PET-OMAD-S+D3(BJ) (machine-learned potential) run on rubidium tetrachloroaurate (space group P21/c) finished: bulk modulus = 14 GPa
DFT (LDA) run on Sc8AsPBi6 (space group Immm) finished: density of states within about 0.4 eV of the Fermi level = 0.282 states/eV per atom
DFT-HSE06 run on Ga4AlAs3Sb2 (space group Imm2), under biaxial strain of +1.5% in the (100) plane finished: lattice constant a = 4.117 Å, lattice constant b = 4.215 Å, lattice constant c = 29.65 Å, density = 4.997 g/cm³, mean distance to the nearest neighbour = 2.538 Å, shortest distance from Sb to its first shell of neighbours = 2.622 Å
DFT-PBEsol run on NbRh (space group P4/mmm) finished: lattice constant a = 2.827 Å, lattice constant c = 3.831 Å, density = 10.62 g/cm³, mean distance to the nearest neighbour = 2.768 Å; vs measured: a = 2.842, c = 3.809 Å (diffraction)
SOGGA run on CaGeBr6 (space group Fm-3m) finished: formation energy = -0.97 eV per atom
PET-OMAD-S (machine-learned potential) run on Ti4VGe3 (space group I4/mcm), +2.4% [110] uniaxial strain, lateral dimensions fixed finished: energy relative to the unstrained cell = 7.234 meV/atom, uniaxial stress, positive in tension = 6.213 GPa
DFT-r2SCAN run on Pd2Pt2Cu (space group Cmcm) finished: density of states within about 0.2 eV of the Fermi level = 1.424 states/eV per atom
DFT (LDA) run on HfZr4Zn (space group P4/mmm), under biaxial strain of +1.5% in the (100) plane finished: density of states within about 0.2 eV of the Fermi level = 1.344 states/eV per atom
SG4 run on MoNb2C (space group Cmcm) finished: volume = 13.7 Å³ per atom
DFT-HSE06 run on Rh5Co (space group P-3m1), +0.5% biaxial strain in the (0001) plane finished: density of states within about 0.2 eV of the Fermi level = 0.730 states/eV per atom, spin polarisation near the Fermi level = -12.34 %, largest spin moment on one atom = 2.328 μB
DFT-PBEsol run on LiBrI6 (space group R-3m) finished: elastic Debye temperature = 111.8 K
rVV10 run on LiLa2O3H (space group Immm) (remark: doubtful: it includes the strain energy of another functional's geometry) finished: formation energy = -2.77 eV per atom
PBEsol+D3(BJ) run on SrCu (space group R-3m) finished: computed band gap = 0.00 eV
DFT (LDA) run on Zr6GeSb (space group Pm-3), on the lattice of Nb6GeSb finished: density of states within about 0.2 eV of the Fermi level = 1.111 states/eV per atom
mBEEF run on Sr2RuMnO6 (space group P4/mcc) (remark: doubtful: it includes the strain energy of another functional's geometry) finished: formation energy = -2.31 eV per atom
rev-vdW-DF2 run on InAlO3 (space group R3c), under biaxial strain of -1% in the (0001) plane finished: hole mass (harmonic mean over directions) = 2.295 m_e
MACE-MPA-0 (machine-learned potential) run on Mg3Pd4In2 (space group P-3m1) (remark: without LO-TO splitting) finished: highest zone-center phonon = 253 cm⁻¹
DFT-HSE06 run on PbCd2ZnSe4 (space group Cm), +1.6% equibiaxial strain in (010), other strain components zero finished: computed band gap = 0.96 eV
r2SCAN+D3(BJ) run on Zr3Te2 (space group I4/mmm), under biaxial strain of -1.5% in the (001) plane finished: strain normal to the (001) plane = 1.086 %
DFT-HSE06 run on CaLaAlSn (space group Amm2) finished: volume = 30.2 Å³ per atom
PET-OMat-S (machine-learned potential) run on VPt3 (space group Pm-3m), at 1.5 gigapascals finished: volume = 14.9 Å³ per atom; vs measured: VPt3 (Pm-3m) at ambient pressure: volume = 14.59 Å³/atom (diffraction)
HSE12 run on Mg4Co (space group Ibam) finished: computed band gap = 0.00 eV
HSE03 run on TaMnCoAl (space group F-43m), +2.4% biaxial strain in the (110) plane, other dimensions held finished: computed band gap = 1.07 eV
DFT-PBEsol run on PbLa2ZrO6 (space group R32) finished: electron effective mass = 1.79 electron masses
DFT (LDA) run on BiAsS4 (space group I-4) finished: hole mass (harmonic mean over directions) = 0.690 m_e
DFT-PBEsol run on GeInGaTe4, nanosheet (remark: doubtful) finished: work function = 5.11 eV
PET-MAD-S 1.6 (machine-learned potential) run on BaLuTe2Cl (space group P4/mmm) finished: shear modulus (Hill average) = 21.75 GPa, Young's modulus (Hill average) = 55.85 GPa, elastic constant C11 = 87.80 GPa, elastic constant C12 = 20.24 GPa, elastic constant C13 = 16.60 GPa, elastic constant C33 = 106.2 GPa
HSE06+D3(BJ) run on ZrSeTe (space group P3m1) (remark: doubtful) finished: computed band gap = 0.21 eV
DFT-PBEsol run on 2H-silicon carbide, from an initial WZ structure finished: lowest optical phonon at the zone centre (negative if imaginary) = 253.3 cm⁻¹, mean electronic relative permittivity = 7.144, long-wavelength refractive index (mean over directions) = 2.673, birefringence (extraordinary less ordinary index) = 0.070; vs measured: electronic permittivity = 6.51 (in the basal plane, long-wavelength limit of Cauchy fit to measured indices), refractive index = 2.6686 (2H, at 500 nm); SiC (moissanite, P63mc): size of the birefringence = 0.043 (synthetic)
rMGGAC run on Cs2CdGeO4 (space group I-4) (remark: doubtful) finished: hole mass (harmonic mean over directions) = 3.477 m_e
DFT-PBEsol run on Mn2Pt3Ni3 (space group Cm) (remark: not the ground state) finished: magnetic moment = 0.94 μB per atom
DFT-PBEsol run on In2VF6 (space group C2/m), FM state finished: magnetic moment = 0.11 μB per atom